Ti₃CrC₄ (space group No. 221) was studied in r2SCAN, where its density equals 5.15 g/cm³, its energy above competing phases equals 78 meV/atom, its cohesive energy equals 6.66 eV/atom and its states at Fermi level equals 0.73 per eV per atom.
Within r2SCAN, Y8Rh3Si9 (space group Pm) is found to have a net magnetic moment of 0.03 μB/atom.
SrSiH₆ (space group No. 15) was studied in PBE, where its volume equals 9.9 Å³/atom.
TlBF4 (space group Fm-3m) was studied in r2SCAN, where its net magnetic moment equals 0.00 μB/atom.
Within r2SCAN+U, CsAlVF₆ (space group No. 74) (remark: the magnetic order is undecided) is found to have a largest atomic moment of 2.27 μB, a magnetisation of 0.26 T and a lead of parallel spins over the best other order of 0.0 meV per magnetic atom.
Within r2SCAN+rVV10, EuSb₂O₄Cl (space group No. 123) is found to have a volume of 15.7 Å³/atom.
V₂Be₂SiB (space group No. 63) was studied in r2SCAN, where its shear modulus equals 177 GPa and its Young's modulus equals 415 GPa.
Within an optimally tuned hybrid (PBE-based), LiBeSb (space group No. 186) is found to have a tuned share of exact exchange at short range of 24.6 % and a spread of the Wannier function that it's tuned on of 4.04 Å².
Within HSE06, Hf₃Te₂S₂Br₄ (space group No. 10) is found to have a computed band gap of 0.54 eV.
Within r2SCAN+U, MnOF2 (space group I4/mcm) is found to have a density of 3.52 g/cm³, an energy above competing phases of 268 meV/atom and a states at Fermi level of 0.34 per eV per atom.
Within r2SCAN, Ac2MnSiO6 (space group Fm-3m) is found to have a computed band gap of 2.19 eV.
Within r2SCAN+rVV10, ordered BeI₁.₅Br₀.₅ (space group No. 4) is found to have a bulk modulus of 17 GPa.
PrRh₆B₂C (space group No. 139) was studied in r2SCAN+rVV10, where its volume equals 13.2 Å³/atom.
Ca₃La₂Ir₃O₁₂ (space group No. 189) was studied in PBE, where its formation energy equals -2.11 eV/atom.
ordered CuSe₀.₅S₁.₅ (space group No. 4) was studied in r2SCAN+rVV10, where its net magnetic moment equals 0.00 μB/atom.
ZrRu₆P₄ (space group No. 187) was studied in r2SCAN, where its shear modulus equals 105 GPa and its Young's modulus equals 279 GPa.
Sc8Ru3Rh4 (space group Pm-3m) was studied in r2SCAN, where its net magnetic moment equals 0.00 μB/atom.
Within r2SCAN, KBeP (space group No. 194) is found to have a formation energy of -0.56 eV/atom.
CsTl₂MnS₄ (space group No. 38) was studied in PBE, where its net magnetic moment equals 0.25 μB/atom.
KNa2VO4 (space group Pmn21) was studied in HSE06, where its computed least direct gap equals 5.78 eV.
Experimentally, CoO (Fm-3m) has a volume of 9.71 Å³/atom (diffraction). Within r2SCAN+U+rVV10, rock-salt CoO (space group No. 225) is found to have a volume of 9.6 Å³/atom.
Within r2SCAN, of the electrons alone, at long wavelengths, RaSrHf₂O₆ (space group No. 51) is found to have a refractive index of 2.061 and a birefringence of 0.009.
MgSiF₆ (space group No. 149) was studied in r2SCAN0, where its net magnetic moment equals 0.00 μB/atom.
When Gd2Pd2Pb (P4/mbm) is measured, the volume is 22.54 Å³/atom (diffraction). Gd₂Pd₂Pb (space group No. 127) was studied in PBE, where its volume equals 23.4 Å³/atom.
RbGaMoI₇ (space group No. 36) was studied in r2SCAN+rVV10, where its density equals 4.81 g/cm³, its energy above competing phases equals 17 meV/atom and its cohesive energy equals 2.73 eV/atom.
Within r2SCAN+U, LiEu4MgN2 (space group R-3m) is found to have an energy of the trivalent state above the divalent one of 0.37 eV per ion and a shrinkage in volume from the divalent to the trivalent state of 13.1 %.
Within r2SCAN, K₂Ti(BO₃)₂ (space group No. 166) is found to have a shear modulus of 44 GPa and a Young's modulus of 112 GPa.
Within r2SCAN, ScIr₂Si₂ (space group No. 57) is found to have a net magnetic moment of 0.00 μB/atom.
Within r2SCAN, YCo₃ZnB (space group No. 191) is found to have a density of 7.45 g/cm³, an energy above competing phases of 48 meV/atom, a cohesive energy of 4.61 eV/atom and a states at Fermi level of 0.60 per eV per atom.
NaB2F7 (space group R-3) was studied in r2SCAN, where its volume equals 15.2 Å³/atom.
Within r2SCAN+U+rVV10, Mn₂SbBr (space group No. 164) is found to have a computed band gap of 0.80 eV.
Within r2SCAN, InHf3N4 (space group Pm-3m) is found to have a density of 12.21 g/cm³, an energy above competing phases of 368 meV/atom, a cohesive energy of 6.39 eV/atom and a states at Fermi level of 0.27 per eV per atom.